First-principles data

Cu₂ZnO₄ (space group I4₁/amd, no. 141) by HSE06 -> volume per atom 11.2 Å³ per atom
Ba7ZnW8O32 (space group P1) by r2SCAN -> volume per atom 16.5 Å³ per atom
Li2BeSiO4 (space group Pc) by r2SCAN -> volume per atom 8.8 Å³ per atom [experiment: volume 8.88 Å³/atom (diffraction)]
Cu₂ZnSiTeSe₃ (space group Cm, no. 8) by r2SCAN+rVV10 -> volume per atom 22.1 Å³ per atom